Simulation summary

With GW (G₀W₀@r²SCAN), we obtain for Pb4S3Te (space group C2/m) a calculated minimum direct energy gap of 0.969 eV.
With GGA-PBEsol, we obtain for Sr<sub>2</sub>RuBO<sub>6</sub> (space group Fm-3m, cubic) (remark: not the ground state) a net spin moment of 0.1 Bohr magnetons per atom.
With DFT-LDA, we obtain for CaPdAuP<sub>2</sub> (space group I-4m2, tetragonal) an atomic volume of 17 Å³/atom.
With PBEsol+D3(BJ), we obtain for MgHgZnSe3 (space group P3m1) an atomic volume of 25 Å³/atom.
With GGA-PBEsol, we obtain for CsHF (space group C2/m, monoclinic) (external pressure of 1.5 GPa) an atomic volume of 20 Å³/atom.
With SOGGA11, we obtain for TiIr (space group Pnma, orthorhombic) (remark: doubtful: it relaxed to a cell whose proportions differ from the given one's by over 8%) an atomic volume of 16 Å³/atom. Experiment gives TiIr (P4/mmm) a volume of 14.74 Å³/atom (diffraction).
With GGA-PBEsol, we obtain for Ti<sub>6</sub>N (space group P-31m, trigonal) (remark: without LO-TO splitting) a highest Γ-point phonon frequency of 575 cm⁻¹.
With GGA-PBEsol, we obtain for VSe (space group Pnma, orthorhombic) an electrical resistivity at 300 K of 71 micro-ohm cm.
With HSE03, we obtain for TiAg<sub>3</sub> (space group P6<sub>3</sub>/mmc, hexagonal) ((0001) plane strained biaxially by +1%) (remark: doubtful) an energy difference ΔE with respect to the unstrained lattice of 1.873 meV atom⁻¹ and a mean in-plane stress σ<sub>∥</sub> (positive = tensile) of 1.707 GPa.
With GGA-PBEsol, we obtain for Sc<sub>2</sub>In<sub>3</sub>YN<sub>6</sub> (space group C2/m, monoclinic) (remark: doubtful) a hole effective mass (harmonic mean over directions) of 0.414 m₀.
Calculations on PdPtAgGa (space group I4/mmm, tetragonal) ((001) plane strained biaxially by -1%) with GGA-PBEsol yield a calculated energy band gap of 0.0 eV.
With PBEsol+D3, we obtain for Ba<sub>2</sub>Ag<sub>2</sub>Bi<sub>2</sub>SeS<sub>5</sub> (space group Pm, monoclinic) (remark: doubtful: it includes the strain energy of another functional's geometry) an E<sub>f</sub> of -1.0 eV per atom.
With GGA-PBEsol, we obtain for CuGaSTe (space group I212121) a calculated energy band gap of 0.3 eV.
Calculations on KNaAg2Te2 (space group P-3m1) with MACE-MPA-0 (machine-learned potential) yield an E<sub>f</sub> of -0.6 eV per atom.
With GGA-PBEsol, we obtain for Hf<sub>5</sub>Zn (space group P-62m, hexagonal) a lowest zone-centre optic mode frequency (negative when imaginary) of 68.85 cm⁻¹.
With PBEsol+DMFT, we obtain for V<sub>2</sub>MoWO<sub>10</sub> (space group P-4, tetragonal) (remark: not the ground state) a largest lasting magnetic moment of any d shell in the paramagnetic regime of 0.963 Bohr magnetons and an instantaneous d-shell moment (maximum over sites) of 1.607 Bohr magnetons.